crystal, symmetry, case, experiment, method, remark, result
Li1 N1 Sr1, I4mm, -, -, PET-OMAD-S+D3(BJ) (machine-learned potential), -, ΔH_f -0.21 eV per atom
Sc3YAl8, P3m1, -, -, OFR2, doubtful: it includes the strain energy of another functional's geometry, ΔH_f -0.51 eV per atom
As2 S6 Ti1, R3, ε_biax = -0.75% in the (0001) plane, -, HSE06+D3, -, cell length a 6.143 angstrom; lattice parameter c 19.90 angstrom; density ρ 2.988 g cm⁻³; average nearest-neighbour interatomic distance 2.189 angstrom; smallest first-neighbour distance of arsenic 2.157 angstrom; distance from As to its farthest first-shell neighbor 2.345 angstrom
Pd3 Se2, R32, under 10 GPa, -, DFT (r2SCAN), -, volumetric strain -7.864 %
ordered Sr₀.₅Ca₀.₅Br₂, Cmmm, -, -, DFT (r2SCAN), -, "average high-frequency dielectric constant 2.850; n_avg (long-wavelength limit, mean over directions) 1.688"
Ag3 Ge1 In2, P6/mmm, -, -, DFT (r2SCAN), -, lowest ω_opt(Γ) (< 0 if imaginary) -39.57 cm^-1
ordered Sr₀.₅Ca₀.₅ZnTeO₅, C2, -, -, hybrid DFT (HSE06), doubtful: the cell and its end members may not have kept one structure, energy relative to the composition-weighted average of CaZnTeO₅ and SrZnTeO₅ in their C2/c forms -0.196 meV per atom
BaCdH2O2F2, Pm, -, -, DFT (PBEsol), without LO-TO splitting, highest-frequency Γ mode without LO–TO splitting 3333 cm^-1
Ba3 Lu4 O9, R32, ε_biax = +1% in the (0001) plane, unstrained Ba3 Lu4 O9 (R3): volume = 16.24 Å³/atom (diffraction), DFT (r2SCAN), -, volume 16.4 Å³/atom
Ce2 Co1 Fe3 P4, C222, -, -, DFT (PBEsol), -, Debye characteristic temperature from elastic data 454.7 K
Ca2 F6 Hg1, Immm, -, -, DFT-LDA, -, calculated band gap 2.89 eV
K3In2I5, I4/mmm, -, -, DFT (PBEsol), -, elastic stiffness c13 3.72 GPa; elastic stiffness c33 35.87 GPa; elastic stiffness c44 2.68 GPa; ν (Hill average) 0.312; polycrystalline longitudinal elastic wave velocity v_l 2.406 km s⁻¹; S-wave velocity of the polycrystalline material 1.258 km s⁻¹
ZrMo₂O₈ (zirconium molybdate), P3̄m1, -, ZrMo2O8 (C2/c): volume = 13.00 Å³/atom (diffraction), PET-OMAD-S+D3(BJ) (machine-learned potential), -, volume 15.8 Å³/atom
CdZn2S3, I-4m2, "+2.25% biaxial strain in the (001) plane, other dimensions held", -, AM05+U, -, hole effective mass (harmonic mean over directions) 0.379 m0
Ac1 Ag1 K1 Sc1 Se4, P2/m, -, -, optB86b-vdW, -, electron effective mass 0.55 m0
ZrHf2SSe5, P3m1, -, -, TM, -, calculated band gap 0.46 eV
Ba2ZnAs2, Ibam, -, -, DD-RSH-CAM, -, calculated band gap 1.33 eV
MoNi2Ga, P4/mmm, on the lattice of MoNi2Al, -, DFT (r2SCAN), -, ρ_0λ along c 9.678 10⁻¹⁶ Ω m²
Al2 Pb1 Pt1 Sr1, Fmm2, -, -, DFT-LDA, -, volume 21.9 Å³/atom
Ag3 Ga2 In1 Te6, C2, -, -, SevenNet-0 (machine-learned potential), -, ΔH_f -0.30 eV per atom
Ba4 Pb1 Te5, I4/mmm, -, -, vdW-DF2, -, hole effective mass (harmonic mean over directions) 0.478 m0
Ca2 Li1 Pd2, Immm, -, -, MACE-MPA-0 (machine-learned potential), without LO-TO splitting, highest-frequency Γ mode without LO–TO splitting 368 cm^-1
La1 Na2 S3 Sc1 Se1, Pm, ε_biax = -1% in the (010) plane, -, vdW-DF3-opt2, -, volume 22.9 Å³/atom
Ba₃SiO₅ (tribarium silicate), I4/mcm, -, -, MACE-MPA-0 (machine-learned potential), -, ΔH_f -3.00 eV per atom
ordered Si₀.₅Ge₀.₁₂₅Sn₀.₃₇₅, P2, -, -, HSE12s, -, Debye characteristic temperature from elastic data 365.3 K
C3 Ge1 Si4, P4̄3m, -, -, DFT (r2SCAN), -, volume 12.7 Å³/atom
Cr1 Ir1, P4/mmm, -, -, LAK, -, mean density of states in a window of roughly ±0.4 eV centred on E_F 0.918 states/eV per atom
Co2 Ga1 Hf1, P4/mmm, "biaxially strained by +3% in the (001) plane, cell otherwise fixed", -, r2SCAN-L, -, mean density of states in a window of roughly ±0.2 eV centred on E_F 0.885 states/eV per atom; mean Fermi speed 2.487 10⁵ m/s; ΔE vs. the undeformed cell 25.18 meV per atom; direction-averaged in-plane stress σ_ip (positive for tension) 10.16 GPa
Se4 Sn1 Zr1, P2/m, -, -, r2SCAN+D3(BJ), -, ΔH_f -0.95 eV per atom
ordered In₀.₄Al₀.₆As₀.₄Sb₀.₆, Imm2, -, -, DFT (r2SCAN), -, density ρ 4.751 g cm⁻³; average nearest-neighbour interatomic distance 2.619 angstrom; cell length a 4.338 angstrom; b 4.338 angstrom; lattice parameter c 30.68 angstrom; mean distance d_avg of the 4 nearest atoms from the Al site 2.616 angstrom
2H-barium nickelate, -, uniaxial strain ∥ [0001]: -1%, -, DFT (PBEsol), without LO-TO splitting, highest-frequency Γ mode without LO–TO splitting 651 cm^-1
Cu1 La1 O3, Ama2, -, -, DFT (r2SCAN), -, ΔH_f -2.24 eV per atom